Simulation summary

Formula	Symmetry	Case	Method	Remark	Bulk modulus B0 [GPa]	measured
TiCo2RuSi5	P3m1	-	PET-OMat-S (machine-learned potential)	doubtful: it relaxed to a cell whose proportions differ from the given one's by over 8%	154	-
triclinic CuNaI6	P-1, triclinic	-	PET-OMAD-S (machine-learned potential)	-	8	-
Mn3Ge	Pm-3n	-	HSE06	doubtful	67	Mn3Ge (hexagonal kagome, antiferromagnetic, P63/mmc): bulk modulus = 65.9 GPa (single crystal, 300 K, resonant ultrasound spectroscopy)
Ni2PdAl	P4/mmm	-	r2SCAN	-	193	-
cubic dimagnesium carbide (Mg2C)	Fm-3m, cubic	-	r2SCAN	-	100	bulk modulus = 87 GPa (cubic)
monoclinic HgPb2S2Br2	C2/m, monoclinic	-	LDA	doubtful: it relaxed to a cell whose proportions differ from the given one's by over 8%	38	-
Nb3Se	Pm-3n	-	HSE06	-	176	-
trigonal WTaS2Se2	P-3m1, trigonal	-	r²SCAN+D3(BJ)	-	57	-
tetragonal AgTi	I41/amd, tetragonal	-	r2SCAN	-	112	-
orthorhombic Al4AgNiCo2	Pmm2, orthorhombic	on the lattice of Co2NiCuAl4	MACE-MPA-0 (machine-learned potential)	-	217	-
α-iron	-	-	SevenNet-l3i5 (machine-learned potential)	-	103	bulk modulus = 166.4 GPa (body-centered cubic, ultrasonic)
PtPd2Ga	P4/mmm	-	PET-OMat-S (machine-learned potential)	-	175	-
cubic AlAu2Zr	Fm-3m, cubic	-	PBEsol	-	153	-
rhombohedral Hg2Sn2Se3Te	R3m, rhombohedral	-	PET-OMat-S (machine-learned potential)	-	22	-
orthorhombic Ga2Ag3Ni3	Pmmm, orthorhombic	-	r2SCAN	-	144	-
orthorhombic GaCoLaSi	Cmcm, orthorhombic	-	PBEsol	-	104	-